How well do first-principles methods describe C6H13FO5 (P21)?

Volume: calculated: r2SCAN+rVV10 7.48 Å³/atom | expt.: 7.88 Å³/atom (150 K, diffraction)